At the r2SCAN-L level, rock salt TaC shows an average volume per atom of 11.2 Å³ per atom. In the lab, it shows a volume of 11.04 Å³/atom (diffraction).
At the HSE06+D3 level, WSSe [P$\bar{6}$m2] (+3.6% shear strain between [1-100] and [0001]) shows a calculated E$_{gap}$ of 1.29 eV. In experiments on WSSe (P3m1), the optical gap is 1.9 eV (film, 1 layer, 0 K, photoluminescence).
According to HSE, Ti$_2$V$_3$C$_4$ [C2/m] (at 4 GPa) has an average volume per atom of 9.9 Å³ per atom.
At the r2SCAN+D3(BJ) level, RbScO$_2$ [I$\bar{4}$2d] (at 3 GPa) shows a lowest q = 0 optical phonon frequency ν$_{opt}$ (minus sign if imaginary) of 88.06 cm⁻¹, a direction-averaged optical dielectric constant of 3.152, a mean long-wavelength refractive index of 1.776 and an optical birefringence (extraordinary minus ordinary) of -0.054.
At the MS2 level, RuGa$_2$ [Fddd] (at 9 GPa) shows a calculated E$_{gap}$ of 0.28 eV. In the lab, RuGa2 (Fddd) at ambient pressure shows a band gap of 0.36 eV (polycrystal, 95% dense, Arrhenius fit of resistivity above 500 K).
At the rVV10+SOC level, CaF2-type PtAl$_2$ (+2.4% uniaxial strain along [111], other dimensions held) shows an average DOS within approximately ±0.2 eV of the Fermi level of 0.417 states/eV per atom, an average band velocity magnitude at E$_F$ of 9.115 10⁵ m/s, a strain energy of 5.551 meV atom⁻¹ and a uniaxial tensile stress (negative in compression) of 4.075 GPa.
According to MS1, NaZnP [P$\bar{6}$m2] has an average volume per atom of 20.6 Å³ per atom.
At the OFR2 level, GeC$_7$ [P$\bar{4}$3m] (remark: doubtful: it includes the strain energy of another functional's geometry) shows an E$_f$ of 0.66 eV/atom.
At the GGA-PBEsol level, In$_2$PbBr$_2$I$_2$ [C2/m] (+1.6% biaxial strain in the (100) plane) shows a strain energy of 1.588 meV atom⁻¹ and an average of the two in-plane principal stresses (tension taken as positive) of 0.425 GPa.
At the r²SCAN level, Mg$_6$IrRh$_2$Cu$_3$ [C2/m] (at 6 GPa) shows an average volume per atom of 14.1 Å³ per atom.
According to rev-vdW-DF2, Na$_3$H$_2$At [I4/mmm] (-1% biaxial strain in the (001) plane) has an average volume per atom of 21.2 Å³ per atom.
At the LDA level, Ba$_2$Sr$_2$Zn [P4/mmm] shows an E$_f$ of 0.02 eV/atom.
According to GGA-PBEsol, MgMn$_5$SSe$_5$ [Cm] (remark: not the ground state) has an average DOS within approximately ±0.4 eV of the Fermi level of 0.507 states/eV per atom, a spin polarization near the Fermi level of -17.80 % and a maximum local spin moment of 4.129 μB.
According to r²SCAN, InGa$_6$P$_7$ [R3m] has a calculated E$_{gap}$ of 1.54 eV.
At the rVV10 level, Hf3Zr2SSe9 [P3m1] shows a C$_{13}$ of 11.54 GPa, a C$_{33}$ of 43.59 GPa, a C$_{44}$ of 11.10 GPa and a polycrystalline Poisson's ratio ν (Hill average) of 0.236.
At the PET-MAD-S 1.6 (machine-learned potential) level, Rb$_3$LuBrCl$_5$ [P1] shows an average volume per atom of 35.3 Å³ per atom.
At the MACE-MPA-0 (machine-learned potential) level, cubic BaSi$_2$ (+1% biaxial strain in the (111) plane) shows a lowest q = 0 optical phonon frequency ν$_{opt}$ (minus sign if imaginary) of 65.14 cm⁻¹.
At the MGGAC level, Sn$_3$TeS$_2$Se$_3$ [P3m1] shows an average DOS within approximately ±0.2 eV of the Fermi level of 0.093 states/eV per atom.
According to MS0, Cu$_3$AgBr$_4$ [P$\bar{4}$3m] has a hole effective mass (harmonic mean over directions) of 0.668 m_0 and an enthalpy of mixing ΔH$_{mix}$ from the F$\bar{4}$3m end members CuBr and AgBr of 12.26 meV atom⁻¹.
According to r2SCAN+D3(BJ)-ATM, Ti3Cu4 [I4/mmm] (-2% biaxial strain in the (001) plane) has a net magnetic moment μ of 0.07 μ_B/atom.
At the MS1 level, SrMg2Cu2 [I4/mmm] shows an average DOS within approximately ±0.2 eV of the Fermi level of 0.523 states/eV per atom.
According to rVV10, Sn2Sc2S5 [P-3m1] has a bulk modulus B$_0$ of 44 GPa.
At the r²SCAN level, PdCu3 [Pmm2] shows an average volume per atom of 12.5 Å³ per atom. Experimentally, PdCu3 (P4/mmm) has a volume of 12.50 Å³/atom (diffraction).
According to rVV10, Ti2Ni2Cu2InAl [P-4m2] (on the lattice of Ti2Pt2Cu2InAl) has an average DOS within approximately ±0.2 eV of the Fermi level of 0.620 states/eV per atom.
According to EAM (force field), Ta$_4$W [R$\bar{3}$m] (-3% uniaxial strain along [11-20]) (remark: without LO-TO splitting) has a highest optical phonon frequency at Γ of 164 cm⁻¹.
At the r²SCAN level, PbCd$_5$Te$_5$S [R3] shows an aggregate shear-wave velocity V$_S$ of 1.289 km/s and a Debye temperature from elastic constants of 132.7 K.
At the r2SCAN+SOC level, LaPd$_3$Au$_2$ [P6/mmm] shows an average DOS within approximately ±0.4 eV of the Fermi level of 0.403 states/eV per atom.
At the PBEsol+D3(BJ) level, GaAl$_2$BP$_4$ [Pmm2] (at 4.5 GPa) shows an average volume per atom of 16.9 Å³ per atom.
At the r²SCAN level, Pt$_2$Ge$_2$TeS [P2$_1$] (at 10 GPa) (remark: without LO-TO splitting) shows a highest optical phonon frequency at Γ of 330 cm⁻¹.
At the PET-MAD-S 1.6 (machine-learned potential) level, RbLiHgF6 [P312] (on the lattice of KLiHgF6) (remark: without LO-TO splitting) shows a highest optical phonon frequency at Γ of 482 cm⁻¹.
At the GGA-PBEsol level, Zn$_2$CdAl$_2$ [I4/mmm] (on the lattice of Zn2InAl2) shows an average DOS within approximately ±0.2 eV of the Fermi level of 0.407 states/eV per atom, a direction-averaged ω$_p$ of 8.432 eV, an ω$_p$ (basal plane) of 8.864 eV, an ω$_p$ ∥ c of 7.492 eV, a direction-averaged ρλ of 7.898 10⁻¹⁶ Ω m² and a (ρλ)_ab of 7.468 10⁻¹⁶ Ω m².
At the r²SCAN level, Ag$_8$SF$_6$ [R$\bar{3}$] (+0.5% biaxial strain in the (10-10) plane) shows a lowest q = 0 optical phonon frequency ν$_{opt}$ (minus sign if imaginary) of 26.63 cm⁻¹.